- Al3As3GaP (space group Cm), +1.6% [010] uniaxial strain: WC volume 22.5 Å^3/atom
- MoReS4 (space group P-6m2): PBE+D3(BJ) volume 17.0 Å^3/atom
- HgMn3S4 (space group P-3m1), pressure: 1.5 GPa: GGA-PBE volume 17.1 Å^3/atom
- OZn, pressure: 2 GPa: GGA-PBEsol volume 11.7 Å^3/atom [measured: OZn (P63mc) at ambient pressure: volume 11.90 Å³/atom (298 K, diffraction)]
- Co3PdSi4 (space group R3), (10-10) biaxial strain, ε = -2%: PET-OMat-S (machine-learned potential) volume 11.4 Å^3/atom
- Nb4CP3 (space group P3m1): DFT-LDA volume 14.3 Å^3/atom
- Cr2Te3 (space group R-3): DFT-LDA volume 22.9 Å^3/atom [measured: Cr2Te3 (P-31c): volume 24.27 Å³/atom (diffraction)]
- O4SiZr (space group C2): GGA-PBE volume 23.7 Å^3/atom [measured: O4SiZr (I41/amd): volume 10.90 Å³/atom (diffraction)]
- BiLi2NbO6 (space group R3), (10-10) biaxial strain, ε = -2%: GGA-PBE volume 11.1 Å^3/atom
- In3O6Sc (space group R-3), R-3 atomic arrangement with 50% mixed pairs: SevenNet-0 (machine-learned potential) volume 13.0 Å^3/atom
- AlCoRuTa (space group P4mm), pressure: 2 GPa: DFT-LDA volume 13.2 Å^3/atom
- AuSn3 (space group Pm-3m): PET-OMAD-S (machine-learned potential) volume 23.7 Å^3/atom